DFT results

Q: What does MACE-MPA-0 (machine-learned potential) give for InO6Sc3 (R3)?
A: The elastic constant C44 is 76.43 GPa.

Q: What does SevenNet-0 (machine-learned potential) give for MnS (R-3m) (-0.8% biaxial strain in the (0001) plane)?
A: The energy relative to the unstrained cell is 0.751 meV/atom and the mean in-plane stress, positive in tension is -0.900 GPa.

Q: What does LAK give for B2N3Sc (Fmm2) (lattice parameters set to AlB2N3 values)?
A: The electron effective mass is 0.69 m_e.

Task: estimate the HSE06+D3(BJ) result for ordered Mg1.5Zn1.5P2 (P-43m).
Answer: calculated smallest direct gap 1.491 eV

Q: What does BLYP give for cubic cesium cadmium trichloride (-3% (001) biaxial strain)?
A: The energy relative to the unstrained cell is 10.18 meV/atom and the mean in-plane stress, positive in tension is -1.787 GPa.

Task: estimate the PBEsol result for BaIPSr (R3m).
Answer: volume 36 Å³/atom

Measurements on V2O5 (Pmmn) find a volume of 12.80 Å³/atom (292 K, diffraction).
Q: What does r2SCAN+D3(BJ)-ATM give for α-divanadium pentoxide?
A: The volume is 12 Å³/atom.

Q: What does r²SCAN give for ordered Ge0.375Si0.625 (Cmm2) (-1.6% uniaxial deformation along [010])?
A: The lattice constant a is 7.807 Å, the lattice constant b is 7.682 Å, the lattice constant c is 5.547 Å, the density is 3.577 g/cm³, the mean distance to the nearest neighbour is 2.366 Å and the shortest distance from Si to its first shell of neighbours is 2.350 Å.

Q: What does SCAN give for ordered MgSn0.5Si0.5N2 (Aem2) (remark: doubtful: it includes the strain energy of another functional's geometry)?
A: The energy relative to the I-4 order is 43.70 meV/atom.

Task: estimate the HSEsol result for ordered In0.25Ga0.25Al0.5N (P3m1) (+2% (0001) biaxial strain).
Answer: calculated band gap 2.3 eV

Task: estimate the optB88-vdW result for CoNi3Pt2Si6 (P4mm).
Answer: calculated band gap 0.0 eV

Q: What does PET-OMat-S (machine-learned potential) give for IrNi2PdSi4 (Pm)?
A: The formation energy is -0.5 eV/atom.